Calculated properties

AlB3As4 (space group Pmm2, #25); DFT (LDA); density of states within about 0.2 eV of the Fermi energy: 0.051 states/eV per atom
B20 nickel monosilicide, -4.5% axial strain in the [111] direction; DFT-r2SCAN (remark: doubtful: the k-mesh, or the interpolation on it, may be too coarse); density of states within about 0.2 eV of the Fermi energy: 0.317 states/eV per atom
Rh2NiCu2Al5 (space group C2/m, #12), under uniaxial strain of +1.6% in the [010] direction, other dimensions fixed; RPBE; density of states within about 0.2 eV of the Fermi energy: 0.338 states/eV per atom; strain energy Es: 2.782 meV/atom; uniaxial stress σ (positive in tension): 3.754 GPa
AgCuAuSn (space group F-43m, #216); LAK; density of states within about 0.2 eV of the Fermi energy: 0.220 states/eV per atom; mean magnitude of the group velocity on the Fermi surface: 12.00 10⁵ m/s
CoTiO2Br2, sheet, -2% uniaxial strain in its plane, at right angles to a shortest lattice vector; DFT (LDA) (remark: doubtful); density of states within about 0.2 eV of the Fermi energy: 0.506 states/eV per atom; spin polarization ratio near the Fermi energy: -94.23 %
alpha-iron; DFT-PBEsol; density of states within about 0.2 eV of the Fermi energy: 0.939 states/eV per atom; mean magnitude of the group velocity on the Fermi surface: 4.179 10⁵ m/s; spin polarization ratio near the Fermi energy: 45.42 %; VRH shear modulus G: 105.1 GPa; VRH-averaged elastic modulus E: 272.6 GPa; elastic modulus C11: 324.0 GPa [experiment: shear modulus = 83 GPa (298 K), Young's modulus = 205 GPa (polycrystal, mean of compiled measurements), C11 = 228 GPa (bcc, single crystal, 298 K)]
CsCl-type MgLa; AM05; density of states within about 0.2 eV of the Fermi energy: 0.994 states/eV per atom; mean magnitude of the group velocity on the Fermi surface: 3.683 10⁵ m/s
NaCl-type lutetium monosulfide; PBE+D3; density of states within about 0.2 eV of the Fermi energy: 0.408 states/eV per atom; mean magnitude of the group velocity on the Fermi surface: 9.570 10⁵ m/s
Ta2Mo3Co3 (space group Amm2), at 10 GPa; DFT-PBE; density of states within about 0.2 eV of the Fermi energy: 1.209 states/eV per atom
PdFe (space group Pm-3m, #221); DFT (LDA); density of states within about 0.2 eV of the Fermi energy: 1.505 states/eV per atom; mean magnitude of the group velocity on the Fermi surface: 2.750 10⁵ m/s; spin polarization ratio near the Fermi energy: -85.08 %; largest atomic spin magnetic moment: 2.963 μ_B [experiment: PdFe (CuAuI type, P4/mmm): ordered moment = 2.85 μB (for Fe)]
NiAs-type PtSb (space group P63/mmc), +1% biaxial strain in the (0001) plane; DFT-r2SCAN; density of states within about 0.2 eV of the Fermi energy: 0.432 states/eV per atom; mean magnitude of the group velocity on the Fermi surface: 7.936 10⁵ m/s; strain energy Es: 2.906 meV/atom; ⟨σ∥⟩ (tension positive): 2.045 GPa
HfTi3Si4 (space group Pm, #6), -1.5% biaxial strain parallel to (001); DFT-PBEsol; density of states within about 0.2 eV of the Fermi energy: 0.303 states/eV per atom
VNCl (space group Cmmm, #65); DFT (LDA); density of states within about 0.2 eV of the Fermi energy: 0.499 states/eV per atom; spin polarization ratio near the Fermi energy: 52.20 %; largest atomic spin magnetic moment: 0.774 μ_B
VMnP (space group P4/nmm, #129); AM05; density of states within about 0.2 eV of the Fermi energy: 0.818 states/eV per atom; spin polarization ratio near the Fermi energy: -27.94 %; largest atomic spin magnetic moment: 1.436 μ_B
AuCuAl4 (space group I422), +2% uniaxial strain along [001]; PW91; density of states within about 0.2 eV of the Fermi energy: 0.350 states/eV per atom
Zr2CSi (space group Pmmn, #59); DFT-PBE; density of states within about 0.2 eV of the Fermi energy: 0.274 states/eV per atom
CdNiSe2 (space group R3m, #160), under biaxial strain of +1.6% in the (0001) plane, other dimensions fixed; DFT-r2SCAN; density of states within about 0.2 eV of the Fermi energy: 0.477 states/eV per atom; mean magnitude of the group velocity on the Fermi surface: 3.232 10⁵ m/s; spin polarization ratio near the Fermi energy: -35.96 %; largest atomic spin magnetic moment: 1.229 μ_B
Ta2TiC3 (space group P-3m1, #164); DFT-r2SCAN; density of states within about 0.2 eV of the Fermi energy: 0.295 states/eV per atom
Sb2TiAlO6 (space group Pmm2), on the lattice of Sb2TiFeO6; DFT-r2SCAN; density of states within about 0.2 eV of the Fermi energy: 0.135 states/eV per atom; spin polarization ratio near the Fermi energy: 76.01 %; largest atomic spin magnetic moment: 0.687 μ_B
Zr2InS3 (space group P-3m1), at 1.5 GPa; DFT (LDA); density of states within about 0.2 eV of the Fermi energy: 0.442 states/eV per atom
Hf2AgCd (space group P4mm, #99), under biaxial strain of +3% in the (001) plane, other dimensions fixed; PW91; density of states within about 0.2 eV of the Fermi energy: 0.351 states/eV per atom; mean magnitude of the group velocity on the Fermi surface: 5.203 10⁵ m/s; strain energy Es: 22.46 meV/atom; ⟨σ∥⟩ (tension positive): 5.396 GPa
Hf2Zr2C3N (space group R-3m, #166), under biaxial strain of +1% in the (0001) plane, other dimensions fixed; vdW-DF-C09; density of states within about 0.2 eV of the Fermi energy: 0.146 states/eV per atom
B1 germanium carbide, -1.5% biaxial strain parallel to (001); GFN1-xTB (tight binding); density of states within about 0.2 eV of the Fermi energy: 0.466 states/eV per atom; mean magnitude of the group velocity on the Fermi surface: 5.360 10⁵ m/s; strain energy Es: 4.571 meV/atom; ⟨σ∥⟩ (tension positive): -5.268 GPa
NiAl6 (space group R-3m), -1.2% biaxial strain in the (0001) plane; DFT-PBEsol; density of states within about 0.2 eV of the Fermi energy: 0.387 states/eV per atom; strain energy Es: 2.617 meV/atom; ⟨σ∥⟩ (tension positive): -2.458 GPa